Experiment gives Al (Fm-3m) a mean surface energy of 1.08 J/m² (solid at melting point).
Q: What does SCAN give for the (0001) face of dhcp Al (11.8 Å thin film)?
A: The surface energy per unit area is 0.95 J m-2.

Q: What does r2SCAN give for neutral antisite Au on the Ge sublattice (site 2 of 2) in AuK3Ge4 [Pmmn] (pure-element reservoirs, 32-atom supercell) (remark: doubtful)?
A: The E_f is 1.50 eV.

Experimentally, In5P2As3 (alloy, F-43m) has a band gap of 0.79 eV (film, 77 K, photoluminescence).
Task: estimate the HSE03 result for In5P2As3 [Cm].
Answer: computed largest energy gap near the Fermi level 0.321 eV and computed HOMO-LUMO energy gap ΔEHL 0.321 eV

Task: estimate the PBEsol result for a neutral P vacancy (site 2 of 3) in Ga2PAs [Pm] (24-atom cell, from the pure elements).
Answer: E_f 3.07 eV

Experimentally, bulk YTaO4 (C2/c) has a band gap of 5.0 eV (transmittance).
Q: What does PBEsol give for the (010) surface of M-YTaO4 [C2/c] (16.6 Å film)?
A: The computed minimum direct band gap is 3.468 eV.

Q: What does r2SCAN give for Cl substituting for O (site 2 of 4) in Sr3Hf2TaO9 [P4/mmm] (1 in 18)?
A: The cell length a is 4.075 angstrom, the lattice parameter c is 12.79 angstrom, the average nearest-neighbor distance at the 2-coordinate dopant site is 2.437 angstrom and the per-atom volume change ΔV/V0 is 4.023 %.

Q: What does SCAN give for neutral antisite W on the Al sublattice (next to 8 Al, 1 Ti and 3 W) in Al6WTi [C2/m] (pure-element reservoirs, 24-atom supercell) (remark: doubtful: it includes the strain energy of another functional's geometry)?
A: The E_f is 2.18 eV.

Task: estimate the PBEsol result for HfSi5N8 [I-4].
Answer: cell length a 6.673 angstrom and lattice parameter c 6.585 angstrom

Measurements on V2MgO6 (C2/m) find a volume of 11.28 Å³/atom (diffraction).
Q: What does LDA give for V2MgO6 [C2/m]?
A: The atomic volume is 10.5 Å3/atom.

Q: What does PBEsol give for Hf incorporated on the In sublattice in Ga5In2P7 [Imm2] (sublattice concentration 1/4)?
A: The cell length a is 3.918 angstrom, the b is 27.71 angstrom, the lattice parameter c is 5.542 angstrom, the average nearest-neighbor distance at the 4-coordinate dopant site is 2.482 angstrom and the per-atom volume change ΔV/V0 is -0.085 %.

Q: What does r2SCAN+rVV10 give for neutral interstitial Ge in Ge3Si [R3m] (28-atom supercell, Ge-rich conditions)?
A: The E_f is 4.27 eV.

Task: estimate the PW91 result for the (11-20) face of ZnK4PAs [R3m] (8.5 Å thin film).
Answer: electron affinity (EA) 2.01 eV

Task: estimate the PBE result for the (11-20) face of Al2GaInN4 [P3m1] (4.8 Å thin film).
Answer: electron affinity (EA) 4.22 eV

Task: estimate the LDA result for Ta4CN [P21/m].
Answer: computed VBM–CBM gap 0.00 eV

Q: What does MACE-MPA-0+D3(BJ) (machine-learned potential) give for Cl incorporated on the Se sublattice in Sn2S3Se [Imm2] (sublattice concentration 1/4)?
A: The substitution energy E_sub is -0.83 eV.

Task: estimate the PET-MAD-S 1.6 (machine-learned potential) result for the (100) face of Ga3PAs2 [Imm2] (6.0 Å thin film).
Answer: surface energy per unit area 0.78 J m-2

Q: What does PET-MAD-S 1.6 (machine-learned potential) give for neutral antisite Zn on the Cd sublattice in Zn2HgCdS4 [P3m1] (pure-element reservoirs, 32-atom supercell)?
A: The E_f is -0.44 eV.

Task: estimate the PET-MAD-S 1.6 (machine-learned potential) result for TaWS3Se [Pm] (remark: doubtful: it includes the strain energy of another functional's geometry).
Answer: heat of formation -1.00 eV per atom

Task: estimate the PBEsol result for neutral H in an interstitial position in MgSiAs2O8 [Amm2] (supercell size: 24 atoms).
Answer: net spin magnetization integrated over the cell 0.993 μ_B and maximum spin magnetic moment on a single atom 0.176 μ_B

Q: What does LDA give for the (11-20) face of LaSrGe4 [P6/mmm] (8.7 Å thin film)?
A: The mean nearest-neighbour distance is 2.731 angstrom, the separation of the film's two opposite outermost atomic planes is 6.535 angstrom and the shortest nearest-neighbor distance is 2.480 angstrom.

Q: What does PBE+D3(BJ) give for a two-dimensional crystal of HfSSe [P-3m1] (number of layers: 4)?
A: The mean nearest-neighbour distance is 2.580 angstrom, the vertical height h between the lowest and highest atoms is 20.80 angstrom and the average layer-to-layer distance is 5.894 angstrom.

Q: What does PBE give for the (11-20) face of ScLa3Ge3 [P-6m2] (7.0 Å thin film)?
A: The mean nearest-neighbour distance is 2.863 angstrom, the separation of the film's two opposite outermost atomic planes is 5.079 angstrom and the shortest nearest-neighbor distance is 2.646 angstrom.

Q: What does PBE give for Mo3Cr [Fm-3m]?
A: The density ρ is 9.521 g/cm³, the mean nearest-neighbour distance is 2.680 angstrom, the cell length a is 6.189 angstrom, the average distance d_avg from Cr to the 8 nearest atoms is 2.680 angstrom and the average distance d_avg from Mo to the 8 nearest atoms is 2.680 angstrom.

Q: What does PW91 give for neutral antisite Au on the Pt sublattice (next to 12 Pt) in AuPt7 [Fm-3m] (supercell size: 32 atoms)?
A: The density of states within about 0.4 eV of the Fermi energy is 1.214 states/eV per atom.